Computed values

CaCo₂N₂Sr in Pmma, #51, temperature: 300 / Boltzmann equation in PET-OMat, on a structure that the potential relaxed and DFT didn't / average lattice thermal conductivity at 300 K from the Boltzmann transport equation with a machine-learned potential 18.64 W/(m·K) / BTE-calculated κ_latt in the direction of easiest heat flow at 300 K (ML interatomic potential) 45.96 W/(m·K) / min. principal κ_L (300 K, BTE, MLIP) 4.16 W/(m·K) / κ_L anisotropy (max/min) at 300 K from the phonon BTE with an ML potential 11.05 / average lattice thermal conductivity without isotope scattering at 300 K from the Boltzmann transport equation with a machine-learned interatomic potential 18.90 W/(m·K) / average fractional linewidth Γ/ω at T = 300 K from the phonon BTE with an ML potential 1.29 %
1T-tin disulfide, carriers: electrons, per-atom: 0.05 / r2SCAN meta-GGA / r2SCAN superconducting T_c for n-type doping of 0.05 electrons/atom 5.7 K / superconducting T_c from an anisotropic r2SCAN calculation with 0.05 extra electrons/atom 5.7 K / λ (r2SCAN, electron doping of 0.05 e/atom) 0.62 / logarithmic average phonon frequency ω_log at a doping of 0.05 electrons per atom in r2SCAN 20.9 meV
CaO₁₁V₄ in C2/m, #12 / r2SCAN meta-GGA / shear modulus μ 23 GPa / Young's modulus 55 GPa
m-zirconia, (11-1) face / r2SCAN+rVV10 / valence band maximum below the vacuum level 6.9 eV
Sb₃Te₅Y₄ in P-4m2, #115, spin-orbit: if heavy / the Boltzmann equation for a metal (on r2SCAN's electron-phonon coupling, with PBEsol's spin-orbit correction) / ρ_ph(300 K) from r2SCAN with any SOC correction 24.98 μΩ cm / smallest principal value of the phonon-limited resistivity tensor at 300 K 16.68 μΩ cm / resistivity anisotropy ρ_max/ρ_min 390.51 / electron mean free path λ at 300 K (r2SCAN, with any SOC correction) 11.5 nm / Drude momentum relaxation time of electrons at 300 K in r2SCAN, with any spin-orbit coupling correction included 9.0 fs / r2SCAN square-wire resistivity ρ (w = 8 nm, T = 300 K, any SOC correction included) 45.1 μΩ cm
Mo₂O₉Pb₃ in R-3m, #166 / r2SCANh / high-frequency relative permittivity 6.82 / frequency of the lowest Γ-point optical mode -199 cm-1 / highest zone-centre phonon wavenumber with the longitudinal-optical (LO) correction 870 cm-1
Be₂₆O₂₇Zn in F-43m, #216, (110) face / r2SCAN meta-GGA / valence band maximum below the vacuum level 7.3 eV
In₃ZnZr₂ in Cmmm, #65 / r2SCAN meta-GGA / D_calc 7.87 g/cc / ΔE vs. competing phases 3 meV per atom / energy of cohesion 3.74 eV/atom / D(E_F) 0.41 per eV per atom
Ga4AlAs5 in I-4 / r2SCAN with the gap of HSE06, with independent particles / highest principal refractive index n_max (1310 nm) 3.24
GaMg₃N in Pm-3m, #221 / DFT (PBEsol) / D_calc 3.36 g/cc / ΔE vs. competing phases 72 meV per atom / D(E_F) 0.30 per eV per atom
Zr4BN3 in Pm-3m / r2SCAN with the coupling to phonons / r2SCAN electronic specific heat coefficient γ, including any spin-orbit correction 8.87 mJ/(mol K²)
AgAuSe₃Si in P2₁/c, #14 / AMSET without the carriers' screening of phonons (r2SCAN's bands fitted to HSE06's, with spin-orbit coupling) / POP share of the total electron scattering rate at 600 K (pure crystal) 84 % / ratio of the maximum n-type power factor along the best axis to the worst-axis power factor at the same carrier concentration (AMSET, 600 K) 157.5 / AMSET power factor at 600 K and optimal electron doping along the most favourable axis 40.1 μW/(cm K²) / n-type electrical conductivity from AMSET at a carrier density of 10¹⁹ cm⁻³ and T = 600 K 13 S/cm / μ_e (n = 10¹⁹ cm⁻³, 600 K, AMSET) 8 cm² V⁻¹ s⁻¹
Al₄As₄SeZn in R3m, #160 / r2SCAN meta-GGA / incompressibility 73 GPa
CdScTe in P4/nmm, #129 / r2SCAN+rVV10 / formation energy per atom -0.8 eV/atom
BiNaSe₂ in P4₁2₁2, #92, (201) face / r2SCAN+rVV10 / surface energy γ 0.4 J/m^2
Rb6PdGe4Cl24 in C2/m, (100) surface / r2SCAN+rVV10 (remark: perhaps lowered by a distortion) / surface energy γ 0.1 J/m^2
CaZrSiF2 in P3m1 / r2SCAN meta-GGA / D_calc 3.78 g/cc / ΔE vs. competing phases 590 meV per atom / energy of cohesion 5.19 eV/atom
O₄SiW in Cc, #9 / r2SCAN+U / average volume per atom 11 Å3/atom
H₄Mg₃O in P3m1, #156, temperature: 300 / r2SCAN+rVV10 / c-axis κ_lat at 300 K from first-principles Boltzmann transport (r²SCAN) 1.00 W/(m·K)
Ac₂S₂Sb₃ in Cmcm, #63 / r2SCAN meta-GGA / charge-current spin polarization P_j (majority spin positive) 0.00 % / free-carrier plasma frequency along the direction where it is highest 5.27 eV / ρ_0λ 30.5 10⁻¹⁶ Ω m² / (ρλ)_min (best transport axis) 19.5 10⁻¹⁶ Ω m² / rms Fermi velocity 9.60 10⁵ m/s / ħω_p,a 5.06 eV
CrNbO₆Ti in P-42₁m, #113, wavelength: 193 / HSE06 hybrid DFT / n(193 nm, HSE06) 2.32 / HSE06 birefringence at 193 nm 0.070
PS₂Tb₃ in Immm, #71 / r2SCAN, from the optical spectrum / intraband plasma frequency 5.54 eV
N₄TiZn₂Zr in Pc, #7 / r2SCAN meta-GGA / magnetic moment 0.0 μB/atom
B₄MgNa in P6/mmm, #191 / r2SCAN meta-GGA / D_calc 2.39 g/cc / ΔE vs. competing phases 162 meV per atom / energy of cohesion 4.58 eV/atom / D(E_F) 0.23 per eV per atom
Re₂Ta₂V in Cmcm, #63 / r2SCAN meta-GGA / magnetic moment 0.0 μB/atom
Hf₂IrMn₃ in R-3m, #166 / r2SCAN meta-GGA / average volume per atom 16 Å3/atom
elpasolite Cs₂F₆NaSc in Fm-3m, #225 / r2SCAN meta-GGA / computed band gap E_g 7.7 eV
As₄FeMn₅ in P-4m2, #115, (100) face / r2SCAN meta-GGA / surface energy γ 0.8 J/m^2
CdAsP in I212121, (100) surface / r2SCAN meta-GGA / surface energy γ 0.6 J/m^2
delafossite CuGaO2 in R-3m / r2SCAN, Reuss's bound at 300 K / r2SCAN Reuss-averaged bulk modulus at 300 K 160.2 GPa [measured: bulk modulus = 202 GPa (delafossite, powder)]
NOSc₃ in R-3, #148, (11-23) face / r2SCAN meta-GGA / E_vac − E_F 3.3 eV
Nb₂WZr in Fm-3m, #225, (100) face / DFT (PBEsol) / surface energy γ 2.5 J/m^2